Crystal	Space group	Theory	Result	experimental value
RbKSb2S4	C2	r2SCAN+rVV10	NN Sb–S separation 2.44 Å; NN K–S separation 3.24 Å; NN Rb–S separation 3.25 Å	-
Ba2Si	No. 62	r2SCAN	11 component of the elastic stiffness tensor in Voigt notation 33.7 GPa; 12 component of the elastic stiffness tensor in Voigt notation 15.1 GPa; 13 component of the elastic stiffness tensor in Voigt notation 18.6 GPa; 22 component of the elastic stiffness tensor in Voigt notation 41.5 GPa; 23 component of the elastic stiffness tensor in Voigt notation 16.4 GPa; 33 component of the elastic stiffness tensor in Voigt notation 43.9 GPa	-
Ni5Pt2GaSi2	P4/mbm	r2SCAN	V_zz at the Ga nucleus -9.12 ×10²¹ V/m²; electric field gradient asymmetry η at the gallium nucleus 0.00; size of the Ga NMR quadrupolar coupling C_Q 37.7 MHz; position of the highest-frequency peak in the gallium NQR spectrum 18.9 MHz; V_zz at the Si nucleus -1.67 ×10²¹ V/m²; electric field gradient asymmetry η at the silicon nucleus 1	-
CaIn4Sn	No. 63	r2SCAN	V_zz at the Ca nucleus -1.28 ×10²¹ V/m²; electric field gradient asymmetry η at the calcium nucleus 0.65; size of the Ca NMR quadrupolar coupling C_Q 1.26 MHz; position of the highest-frequency peak in the calcium NQR spectrum 0.259 MHz; V_zz at the Sn nucleus -13.0 ×10²¹ V/m²; electric field gradient asymmetry η at the tin nucleus 0.33	-
Pt2Cu3	R-3m	r2SCAN	absorption cross section per particle volume (C_abs/V) for a small sphere immersed in water, 400 to 700 nm 19 μm²/μm³; absorption cross section per particle volume (C_abs/V) for a small sphere immersed in water, 700 to 1350 nm 3.0 μm²/μm³	-
Fr2RaAm2O7	No. 139	HSE06	theoretical bandgap 2.73 eV	-
K2TlCaCl6	No. 14	r2SCAN+rVV10	volume 28.6 Å^3/atom	-
Sc4O4Se3	Amm2	r2SCAN	hull distance 49 meV atom⁻¹; E_coh 6.07 eV/atom; ρ_calc 4.75 g/cm3	-
ilmenite-type MgSiO3	-	r2SCAN	Pugh's ductility index (B/G) 1.58; longitudinal sound velocity 10.1 km/s; transverse speed of sound 5.94 km/s; average sound speed v_avg 6.58 km/s; Debye temperature T_D 951 K; κ_min 2.9 W m-1 K-1	longitudinal speed of sound = 10.1 km/s (akimotoite), transverse speed of sound = 5.89 km/s (akimotoite), Debye temperature = 943 K (ilmenite, from elastic constants, from room-temperature mean sound velocity); MgSiO3 (Pbca): mean speed of sound = 5.376 km/s (measured elastic constants)
NiRhAl2	No. 123	r2SCAN	modulus of rigidity (G) 90.2 GPa; Young's modulus 234 GPa; lateral contraction ratio ν 0.30; ρ_calc 7.15 g/cm3; incompressibility K 194 GPa; universal anisotropy index A^U 1.0	-
HfZr3As4	No. 156	r2SCAN	absorption cross section per particle volume (C_abs/V) for a small sphere immersed in water, 400 to 700 nm 17 μm²/μm³; absorption cross section per particle volume (C_abs/V) for a small sphere immersed in water, 700 to 1350 nm 5.6 μm²/μm³	-
Y2Mn4Zn3C3	No. 15	r2SCAN	V_zz at the Y nucleus -1.96 ×10²¹ V/m²; electric field gradient asymmetry η at the yttrium nucleus 0.96	-